With MACE-MPA-0 (machine-learned potential), we obtain for SnSiO4 [No. 5] (under biaxial strain of +2% in the (010) plane) a V/N of 19 A^3/atom. With DFT-LDA, we obtain for Sr2HfSnO6 [No. 12] a V/N of 13 A^3/atom. With r2SCAN meta-GGA, we obtain for CoPdNi2Si8 [No. 8] (under biaxial strain of +0.8% in the (010) plane) a V/N of 14 A^3/atom. With rVV10, we obtain for TiPdTe4 [No. 10] a V/N of 28 A^3/atom. Calculations on ScNbO4 [No. 115] (pressure: 8 GPa) with DFT (PBEsol) yield a V/N of 10 A^3/atom. Calculations on α-Zr [No. 194] (under biaxial strain of -1.5% in the (10-10) plane) with r2SCAN meta-GGA yield a V/N of 23 A^3/atom. When unstrained Zr (P63/mmc) is measured, the volume is 23.28 Å³/atom (diffraction). Calculations on NiBr2 [No. 166] (under biaxial strain of +2.4% in the (0001) plane) with CHGNet 0.3.0+D3(BJ) (machine-learned potential) yield a V/N of 23 A^3/atom. In the lab, unstrained NiBr2 (R-3m) shows a volume of 24.21 Å³/atom (diffraction). With rigid-ion Morse (force field), we obtain for SnSi2O6 [No. 21] (under biaxial strain of +3% in the (100) plane) a V/N of 17 A^3/atom. With DFT (PBEsol), we obtain for Cu2ZnO4 [No. 141] a V/N of 11 A^3/atom. Calculations on Sb [No. 221] (pressure: 2 GPa) with DFT-LDA yield a V/N of 28 A^3/atom. Experiment gives Sb (Pm-3m) at ambient pressure a volume of 31.55 Å³/atom (diffraction). Calculations on Cr2WHfN4 [No. 156] with SevenNet-l3i5 (machine-learned potential) yield a V/N of 10 A^3/atom. Calculations on TaW3 [Pm-3n] (-2% biaxial strain in the (110) plane) with PET-OMAD-S (machine-learned potential) yield a V/N of 16 A^3/atom. Calculations on SnO2 [No. 154] with DFT (PBE) yield a V/N of 18 A^3/atom. In experiments on SnO2 (P42/mnm), the volume is 11.92 Å³/atom (diffraction). Calculations on MoPt [No. 164] with SevenNet-l3i5 (machine-learned potential) yield a V/N of 16 A^3/atom. Calculations on NaLiI6O16 [No. 81] (pressure: 2.5 GPa) with PET-OMat-S (machine-learned potential) yield a V/N of 15 A^3/atom. With MACE-MPA-0 (machine-learned potential), we obtain for Pb2HfTiO6 [No. 44] a V/N of 14 A^3/atom. With MACE-MPA-0 (machine-learned potential), we obtain for KSrNb2O6 [No. 123] a V/N of 13 A^3/atom. Calculations on antifluorite Mg2Sn [No. 225] with DFT (PBEsol) yield a V/N of 26 A^3/atom. In experiments on it, the volume is 25.80 Å³/atom (diffraction). With SevenNet-0 (machine-learned potential), we obtain for MgZn3O4 [No. 26] (Pmc21 configuration, 33% heteroatomic pairs) a V/N of 12 A^3/atom. With DFT (PBEsol), we obtain for rocksalt VC [No. 225] a V/N of 9 A^3/atom. When VC (Fm-3m) is measured, the volume is 9.14 Å³/atom (diffraction). With r2SCAN meta-GGA, we obtain for rocksalt KI a V/N of 45 A^3/atom. In the lab, it shows a volume of 44.09 Å³/atom (diffraction). With DFT (PBEsol), we obtain for δ′-Ti2N (under biaxial strain of +0.75% in the (001) plane) a V/N of 12 A^3/atom. In experiments on unstrained Ti2N (I41/amd), the volume is 12.58 Å³/atom (diffraction). Calculations on CrNbF6 [No. 139] with DFT (PBE) yield a V/N of 18 A^3/atom. When it is measured, the volume is 16.22 Å³/atom (293 K, diffraction). With PBE+D3(BJ), we obtain for CdInAlO4 [No. 160] a V/N of 13 A^3/atom.